{"formula": "tetrarooseveltite (bismuth arsenate)", "xc": "r²SCAN+rVV10", "volume [Å^3/atom]": 12.6, "experiment": "volume = 12.58 Å³/atom (diffraction)"}
{"formula": "Ni2ScIn2SnO8", "sg": "C2/m", "xc": "r2SCAN meta-GGA", "volume [Å^3/atom]": 12.3}
{"formula": "CuAsS2", "sg": "No. 62", "xc": "r²SCAN+rVV10", "volume [Å^3/atom]": 18.9}
{"formula": "cesium hexafluorotantalate", "sg": "No. 148", "xc": "r²SCAN+rVV10", "volume [Å^3/atom]": 17.1}
{"formula": "PdAuH", "sg": "R3m", "xc": "r2SCAN meta-GGA", "volume [Å^3/atom]": 12.1}
{"formula": "Li3Ho4F15", "sg": "No. 51", "xc": "r2SCAN meta-GGA", "volume [Å^3/atom]": 13.0}
{"formula": "BaMgSiS4", "sg": "Ama2", "xc": "r2SCAN meta-GGA", "volume [Å^3/atom]": 25.8}
{"formula": "KNiO2", "sg": "No. 122", "xc": "r²SCAN+U", "volume [Å^3/atom]": 14.8}
{"formula": "NaTaSe2", "sg": "No. 194", "xc": "HSE06 hybrid DFT", "volume [Å^3/atom]": 20.1}
{"formula": "LaAcAl2O6", "sg": "Fm-3m", "xc": "r2SCAN meta-GGA", "volume [Å^3/atom]": 11.2}
{"formula": "Li2Ag4Te3", "sg": "No. 164", "xc": "r²SCAN+D4", "volume [Å^3/atom]": 24.1}
{"formula": "HgGa2S2", "sg": "R-3m", "xc": "r²SCAN+rVV10", "volume [Å^3/atom]": 23.6}
{"formula": "Cu4NbPSe3", "sg": "R3m", "xc": "r2SCAN meta-GGA", "volume [Å^3/atom]": 19.5}
{"formula": "tritin tetroxide", "sg": "No. 135", "xc": "r2SCAN meta-GGA", "volume [Å^3/atom]": 16.7}
{"formula": "alpha-germanium selenide", "xc": "r2SCAN meta-GGA", "volume [Å^3/atom]": 24.8, "experiment": "volume = 22.91 Å³/atom (diffraction)"}
{"formula": "MgAl3SiP5", "sg": "No. 21", "xc": "r²SCAN+rVV10", "volume [Å^3/atom]": 20.5}
{"formula": "ZnIn3S4", "sg": "R-3m", "xc": "r2SCAN meta-GGA", "volume [Å^3/atom]": 26.7}
{"formula": "GaGe2AsH2Cl2", "sg": "No. 156", "xc": "r²SCAN+rVV10", "volume [Å^3/atom]": 21.6}
{"formula": "Hf2Ta2C2AsP", "sg": "No. 160", "xc": "r2SCAN meta-GGA", "volume [Å^3/atom]": 14.5}
{"formula": "MgP4Te", "sg": "No. 4", "xc": "r²SCAN+rVV10", "volume [Å^3/atom]": 25.1}
{"formula": "Na6SrCaFe4(PO4)6", "sg": "No. 148", "xc": "r²SCAN+U", "volume [Å^3/atom]": 12.2}
{"formula": "π-tin monosulfide", "sg": "No. 198", "case": "NM calculation", "xc": "r²SCANh", "volume [Å^3/atom]": 26.2, "experiment": "SnS (Pnma): volume = 24.54 Å³/atom (diffraction)"}
{"formula": "La5Rh3", "sg": "No. 82", "xc": "r2SCAN meta-GGA", "volume [Å^3/atom]": 28.5}
{"formula": "Tl2InSbSe4", "sg": "No. 166", "xc": "r2SCAN meta-GGA", "volume [Å^3/atom]": 28.0}